DFT results

SrPbHf2S6 in Imm2 / r²SCAN / m$_h$* (harmonic average over directions) 0.936 m₀ / G$_{VRH}$ 32.15 GPa / Young's modulus (Voigt–Reuss–Hill average) 85.09 GPa / highest Γ-point phonon frequency of the simulation cell 430.3 cm^-1 / ν (Hill average) 0.324 / polycrystalline longitudinal sound velocity 4.554 km s⁻¹
silver mercury gallium telluride AgHg$_2$GaTe$_4$ in I$\bar{4}$2m / PET-OMat-S (machine-learned potential) (remark: without LO-TO splitting) / highest Γ-point phonon frequency 180 cm^-1
Tl$_2$ZrCl$_4$Br$_2$ in C2/m / HSE06 / theoretical bandgap energy 4.05 eV
sodium iridium selenide NaIrSe$_2$ in R3m, keeping the NaIrS$_2$ lattice / evGW0@r²SCAN / theoretical smallest valence-to-conduction band gap at the same k-point 1.474 eV
In$_2$TeS in P1 / r²SCAN+D3(BJ) / a-axis length 4.166 angstrom / b-axis lattice constant 5.053 angstrom / lattice constant c 6.178 angstrom / mass density 5.584 g/cm^3 / mean nearest-neighbor separation 2.647 angstrom / S–neighbour distance averaged over the 3 closest atoms 2.588 angstrom
Pb$_2$SeTe in Pmm2 / HISS / theoretical smallest valence-to-conduction band gap at the same k-point 0.922 eV; vs expt.: PbSe0.5Te0.5 (alloy, Fm-3m): band gap 0.3 eV (300 K, optical gap)
TiRh5 in Cmmm, -1% uniaxial strain along [001] / WC / density of states within about 0.2 eV of the Fermi energy 1.090 states/eV per atom
copper tin antimonide Cu$_2$SnSb in R3m / MACE-MPA-0 (machine-learned potential) / K$_0$ 62 GPa
L12 TiPt$_3$ in Pm$\bar{3}$m, at a pressure of 12 GPa / PBEsol (remark: without LO-TO splitting) / highest Γ-point phonon frequency 204 cm^-1
Mg3Y3CuSi2 in P-62m / r²SCAN / a-axis length 7.190 angstrom / lattice constant c 4.266 angstrom / mass density 3.994 g/cm^3 / mean nearest-neighbor separation 2.837 angstrom
strontium calcium fluoride SrCaF$_4$ in I4$_1$/amd / PET-MAD-S 1.6 (machine-learned potential) (remark: without LO-TO splitting) / highest Γ-point phonon frequency 370 cm^-1
L12 AuAg3 in Pm-3m / r²SCAN (remark: doubtful) / density of states within about 0.2 eV of the Fermi energy 0.288 states/eV per atom / mean Fermi speed 11.31 10⁵ m/s